Calculated properties

crystal	symmetry	system	theory	remark	result	experiment
HgTl2PbCl4	No. 12	(100) biaxial strain, ε = -1%	r²SCAN	-	E(ε) − E(0) 0.477 meV per atom; mean in-plane stress (negative in compression) -0.246 GPa	-
Hg2SnPbAs4	I-42m	-	r2SCAN+SOC	-	mean atomic volume 29 Å³/atom	-
ZrGaInAl	Pmmm	-	r2SCAN+SOC	-	formation energy per atom -0.4 eV per atom	-
RhCu2Ga	P4/mmm	-	AM05	-	electronic density of states near the Fermi level (within about 0.2 eV) 0.227 states/eV per atom; mean carrier speed at the Fermi energy 6.682 10⁵ m/s	-
AlB7N8	No. 156	(0001) biaxial strain, ε = +1%	mBJ	-	theoretical energy band gap 5.0 eV	-
IrAg2Cu3	No. 10	-	GGA-PBEsol	-	mean atomic volume 14 Å³/atom	-
dicopper tin trisulfide (Cu2SnS3)	No. 44	(001) biaxial strain, ε = +1%	HSE	-	mean atomic volume 21 Å³/atom	unstrained Cu2SnS3 (Cc): volume 20.11 Å³/atom (diffraction)
HfGeN2O	No. 107	-	GGA-PBEsol	doubtful: the gap is so narrow that the bands may be crossed or inverted	theoretical min. direct gap 0.902 eV	-
CsRb2AuF4	No. 44	-	HSE	-	formation energy per atom -2.1 eV per atom	-
LaOsSi3	No. 107	(001) biaxial strain, ε = -2%	r²SCAN	without LO-TO splitting	highest-frequency Γ mode without LO–TO splitting 408 cm⁻¹	-
Ga4N3Sb	No. 6	-	LDA	-	formation energy per atom -0.3 eV per atom	-
ZrRuPtZn	No. 47	-	HSE	-	formation energy per atom -0.8 eV per atom	-